DFT results

Calculations on In4GaN5 in I-4 (+1.2% biaxial strain in the (001) plane) with PBEsol yield a strain energy per atom of 1.886 meV per atom and a ⟨σ∥⟩ (tension positive) of 1.729 GPa.
Calculations on Fe₃Nb in Pm3̄m, No. 221 with PBEsol yield a mean atomic volume of 11.9 Å^3/atom.
With HSE06, we obtain for F₄SbTl in C2, No. 5 a calculated direct band gap of 5.112 eV.
Calculations on BaO₈Sb₂Si in C2/m, No. 12 (in the BaSiP₂O₈ lattice) with mBJ (remark: doubtful) yield a harmonic average of the effective mass of holes over crystal directions of 1.714 m₀.
Calculations on Al₂BaO₆Sn in P4/mmm, No. 123 (at 4 GPa) with rigid-ion Morse (force field) yield a mean atomic volume of 10.5 Å^3/atom.
Calculations on LiYbCd in P-6m2 with MACE-MPA-0 (machine-learned potential) yield an elastic constant C44 of 13.75 GPa, a VRH Poisson's ratio of 0.265, a polycrystalline longitudinal sound velocity of 2.519 km/s, a speed of sound (shear waves, polycrystal) of 1.424 km/s and a θD from the mean sound velocity of 160.1 K.
With B3LYP, we obtain for BiGa₄P₃ in I4̄2m, No. 121 a calculated Eg of 1.51 eV.
With PBEsol+SOC, we obtain for TiVInC in P63mc an electronic DOS in a window of about ±0.2 eV centered on the Fermi energy of 0.608 states/eV per atom.
With PBEsol, we obtain for NbSe₁₂Y₆ in R3̄, No. 148 ((0001) biaxial strain, ε = -3%) an electronic DOS in a window of about ±0.4 eV centered on the Fermi energy of 0.380 states/eV per atom, a strain energy per atom of 14.80 meV per atom and a ⟨σ∥⟩ (tension positive) of -3.124 GPa.
Calculations on In₃PbRu₂ in Fmmm, No. 69 with HSE03+SOC yield an electronic DOS in a window of about ±0.4 eV centered on the Fermi energy of 0.457 states/eV per atom.
With PBEsol, we obtain for Al₂NiPt in Pm3̄m, No. 221 (remark: doubtful) an energy relative to the ordered Fm3̄m structure of 16.99 meV per atom.
With PET-MAD-S 1.6 (machine-learned potential), we obtain for GaSnTi₄ in P6̄m2, No. 187 (remark: without LO-TO splitting) a highest-frequency Γ mode without LO–TO splitting of 306 1/cm.
With PET-MAD-S 1.6 (machine-learned potential), we obtain for TaV₇ in I4/mmm, No. 139 a Voigt–Reuss–Hill shear modulus of 30.43 GPa, a Young's modulus (Voigt–Reuss–Hill average) of 85.19 GPa, an elastic constant C11 of 183.0 GPa, an elastic constant C12 of 134.4 GPa, an elastic constant C13 of 108.7 GPa and an elastic constant C33 of 205.1 GPa.
With HSE06, we obtain for As₃GaIn₃P in R3m, No. 160 (at 4 GPa) a calculated direct band gap of 0.632 eV.
With r²SCAN, we obtain for Co₈Ga₄NbTa₃ in Pm3̄m, No. 221 (magnetic moments reversed on every other (001) plane) a largest local spin magnetic moment μ_spin of 0.880 Bohr magnetons.
With PBEsol+DMFT, we obtain for Cs₂I₆NaV in P3̄m1, No. 164 (sheared by +1.5% between the [11̄00] and [0001] axes) a largest paramagnetic-state d-shell local moment at long times of 2.178 Bohr magnetons and a largest equal-time local magnetic moment of any d shell of 2.431 Bohr magnetons.
With HSE06, we obtain for Sc2O3 in R-3c a calculated direct band gap of 6.181 eV and an energy relative to the Pbca phase of -21.48 meV per atom. In the lab, Sc2O3 (bixbyite, Ia-3) shows a band gap of 6.3 eV.
Calculations on Fe4CoIn5 in P4/mmm with SevenNet-l3i5 (machine-learned potential) yield an elastic constant C44 of 64.49 GPa and a VRH Poisson's ratio of 0.412.
With LDA, we obtain for C17H15PO4 in P1 (remark: doubtful: it includes the strain energy of another functional's geometry) a formation enthalpy of -0.30 eV/atom.
Calculations on C₄CrNb₂Ta in C2/m, No. 12 with MACE-MPA-0 (machine-learned potential) yield a Voigt–Reuss–Hill shear modulus of 166.2 GPa, a Young's modulus (Voigt–Reuss–Hill average) of 421.4 GPa, a VRH Poisson's ratio of 0.268, a polycrystalline longitudinal sound velocity of 7.615 km/s, a speed of sound (shear waves, polycrystal) of 4.285 km/s and a θD from the mean sound velocity of 644.0 K.
Calculations on Hf₅P₄ in I4/m, No. 87 with PET-OMAD-S (machine-learned potential) yield an incompressibility of 114 GPa.
With r²SCAN, we obtain for Mg3Hg2Se5 in I-4m2 an incompressibility of 50 GPa.
Calculations on RbSrCl3 in P4/mbm with LDA yield a calculated Eg of 4.53 eV.
With r²SCAN, we obtain for WTiSn2Se8 in C2/m (+0.5% biaxial strain in the (001) plane) a first-shell Sn bond distance (max.) of 2.757 Å and an out-of-plane strain normal to (001) of -0.255 %.
With PBEsol, we obtain for CrMo₂N in P6₃/mmc, No. 194 a unit-cell edge length a of 2.848 Å, a lattice parameter c of 13.85 Å, a density of 8.807 g/cm³ and a mean nearest-neighbour distance of 2.257 Å.
Calculations on titanium monoxide (TiO) in P6̄2m, No. 189 ((0001) biaxial strain, ε = -1.5%) with r²SCAN yield a unit-cell edge length a of 4.903 Å, a lattice parameter c of 2.897 Å, a density of 5.275 g/cm³, a mean nearest-neighbour distance of 1.992 Å, a shortest Ti–X distance (X in the first shell) of 1.944 Å and a first-shell Ti bond distance (max.) of 2.088 Å. Measurements on unstrained TiO (NaCl structure, Fm-3m) find a density of 4.93 g/cm³ (about 16% of lattice sites vacant). Measurements on unstrained TiO (P-62m) find a = 4.994, c = 2.877 Å (single crystal, X-ray diffraction).
Calculations on Am₄AsP₃ in Pm3̄m, No. 221 with PBEsol yield a mean atomic volume of 22.9 Å^3/atom.
Calculations on Br₆OsTl in R3̄m, No. 166 (+1.5% strain along the [112̄0] axis, no transverse cell relaxation) with SevenNet-0 (machine-learned potential) yield a strain energy per atom of 0.156 meV per atom and a uniaxial stress σ (positive in tension) of 0.091 GPa.
With LDA, we obtain for CuNaSe in P6₃/mmc, No. 194 a Voigt–Reuss–Hill shear modulus of 25.35 GPa, a Young's modulus (Voigt–Reuss–Hill average) of 64.78 GPa, an elastic constant C11 of 142.6 GPa, an elastic constant C12 of 68.35 GPa, an elastic constant C13 of 20.49 GPa and an elastic constant C33 of 40.43 GPa.
Calculations on C₉H₆AuClN₃PS₃ in P1̄, No. 2 (at 4 GPa) with HSE06+D3 yield a mean atomic volume of 11.8 Å^3/atom. When C9H6AuClN3PS3 (P-1) at ambient pressure is measured, the volume is 14.03 Å³/atom (100 K, diffraction).
With LDA, we obtain for AlCoNb in P6₃/mmc, No. 194 (in the NbRuCo lattice) a calculated Eg of 0.00 eV.
Calculations on Mo5Ge3 in I4/mcm (-1.5% uniaxial strain along [110]) with r²SCAN yield a mean atomic volume of 14.9 Å^3/atom.